DFT results

* ZnAl2SiO6 in Imma: r²SCAN theoretical direct band gap 4.62 eV
* Be₄CuN₃ in R3̄m: HSE06 theoretical direct band gap 2.25 eV
* Na₂O₁₃W₄ in P1̄: r²SCAN theoretical direct band gap 3.45 eV
* S₅SiSr₂Zn in P2₁/c: r²SCAN theoretical direct band gap 3.29 eV
* Fe₉(OH)₂₇·5H₂O in P1: r2SCAN+U+rVV10 theoretical direct band gap 2.43 eV
* Cr₃O₁₅W₂ in I4̄: HSE06 theoretical direct band gap 3.53 eV, theoretical energy gap including spin-orbit interaction 3.51 eV
* Ruddlesden-Popper HfO₄Sr₂: r²SCAN theoretical direct band gap 4.37 eV
* As₂CCa₅ in P2₁/c: r2SCAN+rVV10 theoretical direct band gap 0.46 eV
* MnRu₂Se₅ in Cmc2₁: r²SCAN theoretical direct band gap 0.46 eV
* ordered CdTe₀.₂₅Se₀.₇₅ in Pmm2: HSE06 theoretical direct band gap 1.28 eV, theoretical energy gap including spin-orbit interaction 1.14 eV
* Ga3Al2N5 in P3m1: r²SCAN theoretical direct band gap 0.73 eV; vs measured: Al0.4Ga0.6N (alloy, wurtzite, P63mc): band gap = 4.22 eV (film, 295 K, optical transmission)
* N₃SnSr₂Y in P2₁/m: r²SCAN theoretical direct band gap 1.28 eV
* Cu₃GeO₅ in P2/m: r²SCAN theoretical direct band gap 0.57 eV
* AsCu₃O₄ in I4̄2m: HSE06 theoretical direct band gap 0.53 eV, theoretical energy gap including spin-orbit interaction 0.37 eV
* Al₂GeN₄Zn in Pmn2₁: r²SCAN theoretical direct band gap 3.54 eV
* C₂H₄As₄O₄ in P2₁/m: HSE06+D3 theoretical direct band gap 3.72 eV, ρ_calc 3.50 g/cm^3, signed distance to the hull of all other phases (positive above) 261 meV atom⁻¹
* OSeZr in P2₁3: HSE06 theoretical direct band gap 3.60 eV, theoretical energy gap including spin-orbit interaction 2.78 eV
* CuLi₃SrTe₃ in R3m: HSE06 theoretical direct band gap 2.60 eV
* LiSTeY in P3m1: HSE06 theoretical direct band gap 2.45 eV, theoretical energy gap including spin-orbit interaction 1.36 eV
* CuN₃Zr₂ in Immm: r²SCAN theoretical direct band gap 1.11 eV
* Y2Zr4O11 in C2/m: HSE06 theoretical direct band gap 5.21 eV, theoretical energy gap including spin-orbit interaction 5.12 eV
* NaLiBeS2 in P3m1: HSE06 theoretical direct band gap 4.23 eV
* O₄SeSn₂ in P2₁: r2SCAN+rVV10 theoretical direct band gap 1.03 eV
* FeLi₃N₂ in Ia3̄: HSE06 theoretical direct band gap 3.33 eV